DFT results

Compound & Symmetry & Case & experiment & Functional & Remark & top zone-centre optical mode [cm-1] \\
\hline
cubic NbIrSi & F4̄3m & - & - & PBEsol & without LO-TO splitting & 288 \\
wurtzite ZnO & - & -1.2% biaxial strain in the (10-10) plane & ZnO (P63mc): highest zone-centre phonon = 552 cm⁻¹ (the silent B1 mode, at 10 K, by inelastic neutron scattering, on a single crystal) & HSE06 & without LO-TO splitting & 554 \\
tetragonal Co₂PdPt₅ & I4/mmm & - & - & PBEsol & without LO-TO splitting & 245 \\
rhombohedral V₃MoO₆ & R3 & - & - & PBEsol & without LO-TO splitting & 651 \\
rhombohedral ordered In₀.₄Al₀.₆As & R3m & - & - & PBEsol & without LO-TO splitting & 370 \\
cubic RbTaF₆ & Fm3̄m & -1% uniaxial strain along [001] & - & PBEsol & without LO-TO splitting & 682 \\
Mg2SnSiN4 & I-42m & -4.5% uniaxial strain along [100] & - & r2SCAN+D3(BJ) & without LO-TO splitting & 803 \\
monoclinic Ca₂GaSbO₆ & C2/m & - & - & PBEsol & without LO-TO splitting & 741 \\
HfZrO4 & I-4m2 & - & - & r²SCAN & without LO-TO splitting & 645 \\
Ca5AsP7 & Cm & - & - & r²SCAN & without LO-TO splitting & 464 \\
rhombohedral AgAl₄ & R3̄m & +2% uniaxial strain along [11-20] & - & PET-OMAD-S (machine-learned potential) & without LO-TO splitting & 324 \\
trigonal TiWS₃Se & P3m1 & - & - & GFN1-xTB (tight binding) & doubtful: it relaxed to a cell whose proportions differ from the given one's by over 8%; without LO-TO splitting & 408 \\